Compound	Space group	System	lab value	Method	Remark	Result
Mg2Cd2HgTe5	#44	-0.8% biaxial strain in the (100) plane	-	DFT-HSE06	-	calculated band gap E_g 1.79 eV
MoSbAs	#12	-	-	PET-MAD-S 1.6 (machine-learned potential)	-	K_0 105 GPa
RhPS	#198	-	-	PET-OMAD-S (machine-learned potential)	-	polycrystalline longitudinal sound velocity 7.007 km s⁻¹; transverse wave speed c_T in a polycrystalline solid 4.103 km s⁻¹; Debye temperature (elastic) 552.2 K
Ta5NbRh2	#115	-	-	r2SCAN+SOC	-	average volume per atom 17.0 Å³/atom
Ca4Au	#221	-	-	HISS	-	lowest q = 0 optical phonon frequency ν_opt (minus sign if imaginary) 44.08 cm^-1
V2CN	#156	-	-	DFT-r2SCAN	-	average volume per atom 8.8 Å³/atom
Hf5Mg	P4/mmm	-	-	DFT-PBEsol	-	K_0 82 GPa
elemental silicon (Si)	#11	-	Si (Fd-3m): volume 20.02 Å³/atom (300 K, diffraction)	PET-OMat-S (machine-learned potential)	-	average volume per atom 21.0 Å³/atom
SrRhSi	P4/nmm	-	-	DFT-PBEsol	-	c33 26.10 GPa; c44 25.78 GPa; ν_VRH 0.174; polycrystalline longitudinal sound velocity 4.025 km s⁻¹; transverse wave speed c_T in a polycrystalline solid 2.528 km s⁻¹; Debye temperature (elastic) 289.6 K
Nb3Zn	#221	-	-	WC	without LO-TO splitting	highest phonon wavenumber at q = 0 (without LO–TO splitting) 241 cm^-1
KYTe2	P-3m1	-	-	DFT-PBEsol	-	c13 16.16 GPa; c33 55.70 GPa; c44 16.78 GPa; ν_VRH 0.257; polycrystalline longitudinal sound velocity 3.400 km s⁻¹; transverse wave speed c_T in a polycrystalline solid 1.944 km s⁻¹
Ga2AlPAs2	#8	-	-	DFT (LDA)	-	hole effective mass (harmonic mean over directions) 0.194 m_e
Ba2LaRuO6	R-3	+1.5% biaxial strain in the (0001) plane	-	HISS	not the ground state	lowest q = 0 optical phonon frequency ν_opt (minus sign if imaginary) 72.65 cm^-1
CdZnSeTe	#160	+0.8% biaxial strain in the (10-10) plane	-	SCAN+rVV10	-	strain-induced change in total energy 0.825 meV/atom; average in-plane stress (σ_xx + σ_yy)/2 (tensile > 0) 0.746 GPa
Cd2HgZnTe4	#156	+6.75% shear strain between [0001] and [11-20]	-	DFT-PBEsol	without LO-TO splitting	highest phonon wavenumber at q = 0 (without LO–TO splitting) 177 cm^-1
NbCo2Zn	#225	-	-	DFT-r2SCAN	-	average volume per atom 12.7 Å³/atom